Simulation summary

Crystal	Symmetry	System	Functional	Remark	Result	measured
stishovite (silica)	-	neutral oxygen-site vacancy, 24-atom supercell at -3.6% (001) epitaxial strain	WC	-	calculated largest eigenvalue gap in the neighborhood of the Fermi level 3.524 eV; calculated energy separation between the highest filled and lowest empty states 3.524 eV	undoped SiO2 (P42/mnm): optical gap = 8.75 eV (single crystal, 290 K, optical absorption threshold)
ZnSO4 (zinc sulfate)	I-4	(100)-oriented surface, 5.0 Å thick film	HSE06@PBE	-	calculated minimum direct energy gap 6.185 eV	-
Sn4ZrHfS8Se4	Cm	-	r2SCAN+D3(BJ)	-	reciprocal of the direction-averaged inverse hole effective mass 0.355 m_0; mixing enthalpy with respect to P3m1 HfSn2S4Se2 and P3m1 ZrSn2S4Se2 0.027 meV/atom	-
LaGe2TaO8	I-4m2	-	PBEsol	-	E_f -2.39 eV atom⁻¹	-
Lu3GaO6	R3	-	PBE+D3	-	E_f -3.11 eV atom⁻¹	-
ordered Mg0.5Cd0.5O(110)	P4/mmm	11.5 Å thick film	HSE06@PBE	-	EA 3.61 eV	-
Pt3TeSe5	P3m1	substitutional phosphorus on the selenium site (site 3 of 5), x_P = 20%	PBEsol	doubtful: the average over energy may be far from the value at the Fermi level itself, and can even change the other way	density of states within about 0.4 eV of the Fermi energy 0.319 states/eV per atom	-
SrSi2 (strontium disilicide)	I4_1/amd	(110)-oriented surface, 7.7 Å thick film	vdW-DF-cx	doubtful: it includes the strain energy of another functional's geometry	γ_surf 0.96 J m⁻²	-
Ta4Nb4CP7	Imm2	-	PBE	-	mixing enthalpy with respect to Pmm2 TaNbP2 and Pmm2 TaNbC2 58.06 meV/atom	-
chalcopyrite AgGaSe2	I-42d	-	PBEsol	-	calculated largest eigenvalue gap in the neighborhood of the Fermi level 0.233 eV; calculated energy separation between the highest filled and lowest empty states 0.233 eV	band gap = 1.83 eV
SnPbSTe(11-20)	R3m	4.4 Å thick film	PBE	-	mean nearest-neighbour distance 2.747 angstrom; geometric slab thickness excluding atomic radii 2.198 angstrom; smallest interatomic separation 2.621 angstrom	-
PbNa	P4/mmm	-	r2SCAN	-	density of states within about 0.2 eV of the Fermi energy 0.427 states/eV per atom; mean Fermi speed 11.14 10⁵ m/s	-
SnSi2Ge3(11-20)	P3m1	8.1 Å film with H-terminated surfaces	PBE	-	calculated band-gap energy 1.19 eV	-
Ca2As	I4/mmm	(100) surface, 4.6 Å film	PBE	-	mean nearest-neighbour distance 2.947 angstrom; geometric slab thickness excluding atomic radii 4.147 angstrom; smallest interatomic separation 2.899 angstrom	-
CoCuAl2	Cmmm	(010) surface, 5.6 Å film	r2SCAN	-	density of states within about 0.2 eV of the Fermi energy 0.736 states/eV per atom	-
thortveitite (scandium disilicate)	-	(110)-oriented surface, 10.2 Å thick film	PBE	-	calculated minimum direct energy gap 4.335 eV	-
AlGaInAs3	P3m1	neutral arsenic-site vacancy (next to 3 Al and 1 In), 24-atom supercell	PBEsol	doubtful: the moment doesn't fit the electron count, so bands are partly filled on this k-mesh	calculated energy separation between the highest filled and lowest empty states 0.000 eV	-
ScIrSi3	I4mm	(100) surface, 4.1 Å film	PBEsol	-	work function Φ 4.70 eV	-
MgZnO2	Pmn21	-	HSE06@PBE	-	calculated largest eigenvalue gap in the neighborhood of the Fermi level 3.529 eV; calculated energy separation between the highest filled and lowest empty states 3.529 eV	Mg0.5Zn0.5O (alloy): band gap = 4.5 eV (film, metastable solid solution)
SnGe2SiO8	C2	-	PBE	doubtful: it includes the strain energy of another functional's geometry	mixing enthalpy with respect to C2 Ge3SiO8 and C2 Sn3SiO8 27.2 meV/atom	-
GaInPAs(11-20)	P3m1	4.1 Å thick film	HSE06@PBE	-	calculated band-gap energy 2.55 eV	-
rock-salt silver chloride(001)	-	21.8 Å thick film	r2SCAN	-	calculated minimum direct energy gap 2.765 eV	bulk AgCl (Fm-3m): smallest direct gap = 5.15 eV
NiCu2Al	R-3m	(11-20) surface, 6.5 Å film	PBEsol	-	mean nearest-neighbour distance 2.428 angstrom; geometric slab thickness excluding atomic radii 5.767 angstrom; smallest interatomic separation 2.291 angstrom	-
Si4CGe3	Pm	substitutional sulfur on the carbon site (site 2 of 2), 1 in every 4 substituted	PBE	-	unit-cell edge length a 6.565 angstrom; length of lattice vector b 3.881 angstrom; c lattice constant 12.33 angstrom; average nearest-neighbor distance at the 4-coordinate dopant site 2.467 angstrom; relative change in volume per atom 3.699 %	-
Ta2NbTi2C5	C2/m	-	PBEsol	-	density of states within about 0.4 eV of the Fermi energy 0.316 states/eV per atom	-
CrSiTe3	R-3	sheet, 1 layer	LDA	-	EA 4.64 eV	-
ordered MoS1.5Se0.5	P2/m	-	PBE+D3(BJ)	-	reciprocal of the direction-averaged inverse hole effective mass 0.784 m_0	-
EuS (europium sulfide)	Fm-3m	(001)-oriented surface, 8.6 Å thick film	PBE	doubtful	density of states within about 0.2 eV of the Fermi energy 0.681 states/eV per atom; DOS spin polarization near EF 87.34 %	-
TiAl (titanium aluminide)	C2/m	substitutional magnesium on the titanium site, 1 in every 18 substituted	r2SCAN	-	unit-cell edge length a 10.12 angstrom; length of lattice vector b 2.957 angstrom; c lattice constant 4.757 angstrom; average nearest-neighbor distance at the 12-coordinate dopant site 2.880 angstrom; relative change in volume per atom 0.654 %	-
YCo2Ni2B	C222	-	TPSS	doubtful	density of states within about 0.4 eV of the Fermi energy 0.921 states/eV per atom; DOS spin polarization near EF -34.16 %; largest local spin magnetic moment μ_spin 0.562 μB	-
CuCaO2	P4/mmm	substitutional strontium on the calcium site, 1 in every 8 substituted	WC	-	density of states within about 0.4 eV of the Fermi energy 0.206 states/eV per atom	-
Ni2Co3Ir	P-3m1	-	vdW-DF-C09	-	density of states within about 0.2 eV of the Fermi energy 1.356 states/eV per atom; DOS spin polarization near EF -43.59 %; largest local spin magnetic moment μ_spin 1.633 μB	-